InSb<sub>3</sub>SeTe<sub>5</sub> (space group Cm) by DFT (LDA) (remark: doubtful) => density of states within about 0.2 eV of the Fermi level 0.252 states/eV per atom
CsCl-type ThAs by DFT (r2SCAN) => density 10.48 g/cm³, mean distance to the nearest neighbour 3.161 Å, lattice constant a 3.650 Å, mean distance from the As site to its 8 nearest neighbours 3.161 Å
Ni<sub>2</sub>SSe (space group P4mm) by DFT (LDA) => formation energy -0.34 eV per atom
Pb<sub>2</sub>Sn<sub>2</sub>Se<sub>3</sub>S (space group I4/mmm), at 0.5 GPa by PET-OMat-S (machine-learned potential) => volume 28.0 Å³ per atom
chalcopyrite AgInSe<sub>2</sub>, +2% biaxial strain in the (001) plane by DFT (LDA) => energy relative to the unstrained cell 2.920 meV/atom, mean in-plane stress, positive in tension 0.870 GPa
KLi2F3 (space group Immm), at 4.5 GPa by PBE+D4 => calculated smallest direct gap 6.971 eV
Mg<sub>2</sub>SSe (space group P3m1) by DFT (PBEsol) => elastic constant C33 73.38 GPa, elastic constant C44 15.30 GPa, Poisson's ratio (Hill average) 0.361, longitudinal speed of sound in a polycrystal 5.205 km/s, transverse speed of sound in a polycrystal 2.426 km/s, elastic Debye temperature 281.0 K
SnSi<sub>6</sub>Ge<sub>7</sub> (space group R3), +1.6% biaxial strain in the (0001) plane, other dimensions held by PBE0@PBE => calculated band gap 1.53 eV
In<sub>4</sub>PBi<sub>3</sub> (space group Amm2), +1% uniaxial strain along [010] by DFT (LDA) => volume 26.3 Å³ per atom
HfGeTi2O8 (space group P2) by DFT (PBEsol) => static dielectric constant 23.6
Sn<sub>2</sub>S<sub>3</sub>Se (space group P2<sub>1</sub>/m), -2.25% biaxial strain in the (001) plane by PET-OMat-S+D3(BJ) (machine-learned potential) => energy relative to the unstrained cell 11.27 meV/atom, mean in-plane stress, positive in tension -3.543 GPa
SnGe<sub>2</sub>TiO<sub>8</sub> (space group Cmm2) by PET-MAD-S 1.6 (machine-learned potential) => volume 10.3 Å³ per atom
ReO3-type WO<sub>3</sub>, +0.5% biaxial strain in the (001) plane by DFT (PBE) => calculated smallest direct gap 1.626 eV [experiment: unstrained WO3 (P21/c): smallest direct gap 3.5 eV (direct optical gap, photoelectrochemical)]
pyrite-type PtSb<sub>2</sub> (space group Pa-3) by DFT (PBEsol) => volume 22.5 Å³ per atom [experiment: volume 22.28 Å³/atom (diffraction)]
Ni6PSn2 (space group P-62m) by MACE-MPA-0 (machine-learned potential) (remark: without LO-TO splitting) => highest zone-center phonon frequency 414 cm⁻¹
YScAlN<sub>3</sub> (space group Imm2) by DFT (PBEsol) => formation energy -1.58 eV per atom
EuGeN<sub>2</sub> (space group P3m1) by PET-OMat-S (machine-learned potential) => lowest optical phonon at the zone centre (negative if imaginary) 93.79 cm⁻¹
HfReS<sub>2</sub>Se<sub>2</sub>, sheet by DFT (LDA) (remark: doubtful) => work function 5.93 eV
D03 Fe<sub>3</sub>Al by DFT (PBEsol) (remark: without LO-TO splitting) => highest zone-center phonon frequency 369 cm⁻¹
Zr<sub>3</sub>Sn<sub>3</sub>N<sub>8</sub> (space group R-3m) by PET-OMat-S (machine-learned potential) => bulk modulus 172 GPa
ZrSnSe<sub>4</sub> (space group Cmmm), at 1.5 GPa by DFT (r2SCAN) => lattice constant a 8.936 Å, lattice constant b 9.066 Å, lattice constant c 3.922 Å, density 5.497 g/cm³, mean distance to the nearest neighbour 2.641 Å, shortest distance from Se to its first shell of neighbours 2.640 Å
W<sub>6</sub>RhPt (space group P4/mmm), -1% biaxial strain in the (001) plane by DFT (PBEsol) => density of states within about 0.2 eV of the Fermi level 0.855 states/eV per atom, energy relative to the unstrained cell 2.921 meV/atom, mean in-plane stress, positive in tension -3.249 GPa
Li<sub>3</sub>La (space group Fm-3m) by DFT (r2SCAN) => volume 26.5 Å³ per atom
YSc<sub>2</sub>AlN<sub>4</sub> (space group Pmm2) by hybrid DFT (HSE06) => calculated band gap 1.39 eV